Ga4Cl7 (R-3m) was studied in GGA-PBEsol, where its orientationally averaged effective hole mass (harmonic average) equals 2.610 m_e. Within PBE+D3(BJ), BiS2 (C2/m) (ε_biax = -1% in the (001) plane) is found to have a longest S bond length in the first coordination shell of 2.812 angstrom and a lattice strain perpendicular to the (001) planes of 0.758 %. InSc2YN4 (I4/mmm) was studied in GGA-PBEsol (remark: doubtful: two programs disagree under PBEsol), where its lowest zone-center optical phonon frequency (negative if imaginary) equals 116.3 1/cm. Within GGA-PBE, NiZrSi2 (Pmn2_1) (ε_biax = +0.8% in the (001) plane) is found to have a longest Si bond length in the first coordination shell of 2.971 angstrom and a lattice strain perpendicular to the (001) planes of -0.614 %. Zn4GeSiO8 (I-4) was studied in SevenNet-l3i5 (machine-learned potential), where its lowest zone-center optical phonon frequency (negative if imaginary) equals 96.94 1/cm. SnCdO3 (C2/m) was studied in GGA-PBE, where its conduction-band effective mass equals 0.12 m_e. MoTaSSe3 (P3m1) (ε_biax = +1% in the (0001) plane) was studied in GGA-PBE, where its computed bandgap energy equals 0.00 eV. Fe3Se4 (C2/m) was studied in PET-OMat-S (machine-learned potential), where its cell volume per atom equals 16.5 A^3/atom. Experiment gives it a volume of 17.70 Å³/atom (diffraction). FePtPdNi (P2/m) (+1.5% uniaxial strain along [100]) was studied in GGA-PBEsol, where its magnetization M equals 1.10 μB/atom. Within PET-OMat-S (machine-learned potential), a freestanding sheet of TaS2 (+4% in-plane biaxial strain) is found to have a lowest zone-center optical phonon frequency (negative if imaginary) of 196.9 1/cm. TlNaSb2Se4 (C2/m) was studied in PET-OMAD-S (machine-learned potential), where its Hill shear modulus equals 19.74 GPa, its E_VRH equals 50.55 GPa, its VRH Poisson's ratio equals 0.280, its polycrystalline longitudinal sound velocity equals 3.239 km s⁻¹, its aggregate shear-wave velocity V_S equals 1.789 km s⁻¹ and its Debye temperature from elastic wave velocities equals 199.1 K. Ge3Si3N8 (Pm) (+1.5% uniaxial strain along [100], other dimensions held) was studied in PET-OMAD-S+D3(BJ) (machine-learned potential), where its strain energy E_s equals 2.600 meV per atom and its axial stress under uniaxial loading (tensile positive) equals 4.949 GPa. Within GGA-PBEsol, V2ZrHf2O10 (R3m) is found to have a theoretical density of 7.966 g cm⁻³, an average nearest-neighbor distance ⟨d_NN⟩ of 2.066 angstrom, a length of lattice vector a of 3.486 angstrom, a c of 42.18 angstrom and a mean V-site bond distance (CN = 8) of 2.066 angstrom. TiO2 (P4_2/nmc) was studied in r²SCANh, where its computed direct gap E_g,dir equals 3.723 eV. In the lab, TiO2 (anatase, I41/amd) shows a smallest direct gap of 3.5 eV. Within GGA-PBE, TaNbN2 (P-6) (-1.5% biaxial strain in the (0001) plane, other dimensions held) (remark: doubtful) is found to have a density of states N(E) averaged over approximately E_F ± 0.4 eV of 0.134 states/eV per atom. In2Sb2SeTe5 (Pm) was studied in PBE+D3(BJ) (remark: doubtful), where its density of states N(E) averaged over approximately E_F ± 0.2 eV equals 0.128 states/eV per atom.